Ag$_2$Pd$_2$SbAs [No. 99] by PBEsol => formation energy per atom -0.1 eV/atom
indium antimonide [No. 187] by r2SCAN => formation energy per atom 0.2 eV/atom; vs experimental value: InSb (F-43m): formation enthalpy -30.5 kJ/mol (298.15 K)
spinel nickel germanate, at p = 2.5 GPa by TASK => net spin moment 0.6 μ_B/atom
NbTa$_3$Co$_7$Cu [No. 156], sheared by +4.5% between the [1$\bar{1}$00] and [0001] axes by MGGAC => net spin moment 0.8 μ_B/atom
WMo$_3$VC$_5$ [No. 38], uniaxial [001] strain of -2% by r2SCAN => average DOS within approximately ±0.2 eV of the Fermi level 0.360 states/eV per atom, E(ε) − E(0) 6.360 meV per atom, σ (uniaxial, tension positive) -10.09 GPa
Cd2Hg3S5 [R3m], -1.2% uniaxial strain along [1-100] by Stillinger-Weber (force field) => E(ε) − E(0) 0.943 meV per atom, σ (uniaxial, tension positive) -1.001 GPa
HgGaBr4 [P-1], +4.5% biaxial strain in the (001) plane by rev-vdW-DF2 => cell volume per atom 33 Å^3/atom
Ti6O [P-31c], +3.6% biaxial strain in the (10-10) plane by TM => theoretical E$_{gap}$ 0.0 eV
Sn$_2$Zn$_3$Se$_2$Te$_3$ [No. 12] by PET-OMAD-S (machine-learned potential) => B$_0$ 51 GPa
Sc5AgS8 [F-43m], +1% biaxial strain in the (111) plane, other dimensions held by HSE06 => mean NN distance 2.518 Å, minimum first-shell distance around Sc 2.480 Å, maximum distance from Sc to its first-shell neighbors 2.686 Å
FeCoPd$_6$ [No. 123], at p = 2.5 GPa by MACE-MPA-0 (machine-learned potential) => cell volume per atom 14 Å^3/atom
ScTiNi$_4$Al$_2$ [No. 187] by r2SCAN => C$_{33}$ 209.7 GPa, C$_{44}$ 40.15 GPa, polycrystalline Poisson's ratio ν (Hill average) 0.336, aggregate compressional wave velocity V$_P$ 6.124 km/s, transverse acoustic velocity v$_T$ in polycrystalline form 3.045 km/s, Debye temperature (elastic) 425.0 K
In$_3$Te$_4$ [No. 166], uniaxial [0001] strain of +3% by vdW-DF => average DOS within approximately ±0.2 eV of the Fermi level 0.200 states/eV per atom
RuNi$_3$Si$_2$ [No. 187] by PBEsol => average DOS within approximately ±0.2 eV of the Fermi level 0.586 states/eV per atom
Ir$_6$GaAl$_5$ [No. 65] by AM05 => average DOS within approximately ±0.4 eV of the Fermi level 0.369 states/eV per atom
CIN [No. 59], at p = 1.5 GPa by HSE06+D3 (remark: doubtful) => conduction-band effective mass 0.83 m₀
MgPtNiIn [No. 216] by rSCAN => average DOS within approximately ±0.2 eV of the Fermi level 0.493 states/eV per atom, average electron speed at the Fermi level 6.992 10⁵ m/s
Y$_2$Hf$_2$Rh$_3$ [No. 166] by PBEsol+DMFT => highest long-lived on-site d-electron moment in the paramagnetic (PM) phase 0.000 μB, max. instantaneous d moment 1.227 μB, quasiparticle mass enhancement 1.020
BaSrCl$_4$ [No. 123], (110) in-plane biaxial strain of +0.8% by HSE06 => perpendicular strain ε$_⊥$ along the (110) normal -0.483 %
MgTaRh$_2$ [No. 225] by PBEsol => average DOS within approximately ±0.2 eV of the Fermi level 0.752 states/eV per atom, average electron speed at the Fermi level 3.112 10⁵ m/s, C$_{11}$ 192.3 GPa, C$_{12}$ 211.7 GPa, C$_{44}$ 92.45 GPa
Mn2IrAl2B2 [Cmmm] by PBEsol+DMFT => highest long-lived on-site d-electron moment in the paramagnetic (PM) phase 0.670 μB, max. instantaneous d moment 1.951 μB, quasiparticle mass enhancement 1.794
Mg6Rh4ZnCdSi4 [Cm] by PBEsol => formation energy per atom -0.5 eV/atom
gallium(II) sulfide [No. 166] by LDA => hole effective mass (harmonic mean over directions) 0.357 m₀
RhCu$_2$Al$_4$ [No. 65], (001) in-plane biaxial strain of -2% by MS-PBEl => theoretical E$_{gap}$ 0.0 eV
TaPd$_7$ [No. 225] by optB86b-vdW (remark: doubtful: it includes the strain energy of another functional's geometry) => formation energy per atom -0.3 eV/atom
PZT 50/50 [No. 25] by PBE0 => theoretical E$_{gap}$ 4.1 eV
tin(IV) fluoride [No. 15] by rVV10 => cell volume per atom 12 Å^3/atom; vs experimental value: SnF4 (I4/mmm): volume 13.01 Å³/atom (diffraction)
MnGe4Te5 [I4] by HSE06 (remark: not the ground state) => max. atomic spin moment m$_s$ 4.445 μB
C6H8N2O4S [P21/m] by r2SCAN+D4 => formation energy per atom -0.5 eV/atom
HfZr$_3$Sb$_2$As$_2$ [No. 156] by r2SCAN+SOC => formation energy per atom -1.1 eV/atom
SrMnZn3 [Pm-3m] by HSE06 (remark: not the ground state) => theoretical E$_{gap}$ 0.0 eV
Mo$_2$ZrVSe$_8$ [No. 25] by HSE06+D3(BJ) => average DOS within approximately ±0.4 eV of the Fermi level 0.219 states/eV per atom, spin polarization near the Fermi level -9.05 %, max. atomic spin moment m$_s$ 1.233 μB